First-principles data

HSE06 run on SrCa2NP (P4/mmm, #123) finished: lowest q = 0 optical phonon frequency ν_opt (minus sign if imaginary) = -59.36 cm-1
r2SCAN run on BaY2O4 (Fd-3m) finished: computed smallest valence-to-conduction band gap at the same k-point = 4.284 eV
PET-MAD-S 1.6 (machine-learned potential) run on beta-dimagnesium silicide, (001) biaxial strain, ε = +2% finished: elastic strain energy = 7.373 meV per atom, average in-plane stress (tensile positive) = 2.684 GPa
PET-OMAD-S (machine-learned potential) run on RuCuP (F-43m, #216) finished: cell volume per atom = 13.2 Å³ per atom
r2SCAN run on MgCdZn2Te4 (I-4) finished: direction-averaged hole mass mh (harmonic mean) = 0.278 mₑ, highest Gamma-point phonon wavenumber of the calculated cell = 247.9 cm-1, mixing energy relative to MgZnTe2 and CdZnTe2 in the I-42d structure = 0.311 meV per atom
r2SCAN+SOC run on ordered K0.5Na0.5SnBi (P4mm, #99) finished: mean density of states in a window of roughly ±0.2 eV centred on EF = 0.428 states/eV per atom
PBEsol run on Cu4TiTe4 (I-42m, #121), pressurized to 4 GPa (remark: doubtful) finished: mean high-frequency relative permittivity = 14.38, long-wavelength index of refraction (isotropic average) = 3.792
PET-OMAD-S (machine-learned potential) run on ordered In0.5Ga0.5F3 (R-3, #148) finished: cell volume per atom = 13.4 Å³ per atom
LDA run on NbMoRuNi (P-1, #2) finished: mean density of states in a window of roughly ±0.4 eV centred on EF = 0.819 states/eV per atom
PET-OMAD-S (machine-learned potential) run on Ti3Ir2Si3 (P-62m) finished: VRH shear modulus G = 99.52 GPa, Hill-averaged Young's modulus = 249.2 GPa, C11 = 300.2 GPa, C12 = 120.0 GPa, C13 = 87.27 GPa, C33 = 316.8 GPa
MACE-MPA-0 (machine-learned potential) run on Hf4PtPd (P4/mmm, #123) finished: cell volume per atom = 19.4 Å³ per atom
LDA run on Pt4S2SeOTe4 (Cm, #8) (remark: doubtful: it includes the strain energy of another functional's geometry) finished: formation energy = -0.39 eV per atom
r2SCAN run on CdLaCuGa2 (I-4m2, #119) finished: formation energy = -0.47 eV per atom
r2SCAN+SOC run on tantalum(V) oxide (Ta2O5) (Pmmn, #59), (001) biaxial strain, ε = -3% finished: cell volume per atom = 13.3 Å³ per atom; vs expt.: unstrained Ta2O5 (Pmmm): volume 12.73 Å³/atom (diffraction)
PBEsol run on HgTl2PbCl4 (C2/m, #12) finished: computed band gap Eg = 1.62 eV
PET-OMat-S (machine-learned potential) run on MoTi2SiC4 (P3m1) finished: VRH shear modulus G = 51.76 GPa, Hill-averaged Young's modulus = 141.5 GPa, C11 = 253.0 GPa, C12 = 107.9 GPa, C13 = 162.5 GPa, C33 = 225.5 GPa
vdW-DF2 run on CaAuAgSiGe (C2221) finished: cell volume per atom = 22.3 Å³ per atom
r2SCAN0 run on K2Na2SeTe (P4mm) finished: cell volume per atom = 31.5 Å³ per atom
SevenNet-0 (machine-learned potential) run on Tl2SiSe3 (P-1, #2), -2.4% biaxial (001) strain at constant perpendicular cell length (remark: without LO-TO splitting) finished: ω_max(Γ) = 397 cm-1
GFN1-xTB (tight binding) run on r-boron nitride (R3m, #160) finished: lowest q = 0 optical phonon frequency ν_opt (minus sign if imaginary) = 635.3 cm-1
r2SCAN run on Ag4Al3 (Immm, #71), +2% biaxial (001) strain at constant perpendicular cell length finished: lowest q = 0 optical phonon frequency ν_opt (minus sign if imaginary) = 46.56 cm-1
DD-RSH-CAM run on ordered Ga0.25Al0.75As0.75Sb0.25 (R3m, #160) finished: computed band gap Eg = 1.30 eV
GFN1-xTB (tight binding) run on Ti2S (P63/mmc, #194) finished: mean density of states in a window of roughly ±0.2 eV centred on EF = 2.974 states/eV per atom
PBEsol run on La4Ag3Zn (P4/mmm, #123) finished: computed band gap Eg = 0.00 eV
r2SCAN+D3(BJ) run on CdI2-type hafnium(IV) selenide, +1.6% axial strain in the [1-100] direction finished: elastic strain energy = 2.353 meV per atom, longitudinal stress in uniaxial tension (+) or compression (−) = 1.864 GPa
r2SCAN run on Ag2HgSnTe4 (I-42m, #121) (remark: without LO-TO splitting) finished: ω_max(Γ) = 181 cm-1
PBEsol run on CuIn4AlSe8 (P-42m, #111) (remark: doubtful: the gap is so narrow that the bands may be inverted) finished: direction-averaged hole mass mh (harmonic mean) = 0.232 mₑ
PBEsol run on MgScCuSn (F-43m, #216) finished: computed band gap Eg = 0.00 eV
r2SCAN-L run on W3V2C5 (P-6m2, #187) finished: mean density of states in a window of roughly ±0.2 eV centred on EF = 0.552 states/eV per atom
r2SCAN run on AlBN2 (P3m1, #156), (0001) biaxial strain, ε = +0.5% finished: εzz (z normal to the (0001) plane) = -0.174 %
rVV10 run on Bi2N (R-3m, #166) finished: bulk modulus B = 60 GPa
HSE06 run on Cu2HgSiS4 (Pc, #7) finished: calculated density = 5.120 g/cm³, mean NN distance = 2.235 Å, unit cell dimension a = 6.303 Å, b = 6.604 Å, lattice parameter c = 9.819 Å, β (conventional cell) = 129.8 degrees; vs expt.: Cu2HgSiS4 (wurtz-stannite, Pmn21): density 5.218 g/cm³ (300 K, X-ray)